{"formula": "double perovskite MoZnBa2O6", "xc": "HSE06", "calculated smallest direct gap [eV]": 3.79, "density [g/cm³]": 6.65, "formation energy ΔEcp relative to the most competing phases [meV atom⁻¹]": 11}
{"formula": "Hf3N4", "sg": "R-3m, no. 166", "lab value": "Hf3N4 (I-43d): band gap = 2.05 eV (soft X-ray absorption and emission spectroscopy)", "xc": "HSE06", "calculated smallest direct gap [eV]": 2.54, "calculated Eg^SOC [eV]": 1.98}